Calculated properties

According to DFT-LDA, body-centered cubic K has a cell volume per atom of 62.5 Å3/atom. In the lab, it shows a volume of 72.23 Å³/atom (78 K, diffraction). At the PET-OMAD-S (machine-learned potential) level, fluorite-type SrF₂ (external pressure of 15 GPa) shows a cell volume per atom of 13.7 Å3/atom. Measurements on SrF2 (Fm-3m) at ambient pressure find a volume of 16.26 Å³/atom (diffraction). At the DFT (r2SCAN) level, ordered Si₀.₅Sn₀.₅ (space group P6̄m2, hexagonal) (ε_biax = -1.6% in the (0001) plane) shows a cell volume per atom of 26.4 Å3/atom. According to PET-OMat-S (machine-learned potential), TaWMoC₂ (space group R3m, rhombohedral) has a cell volume per atom of 12.1 Å3/atom.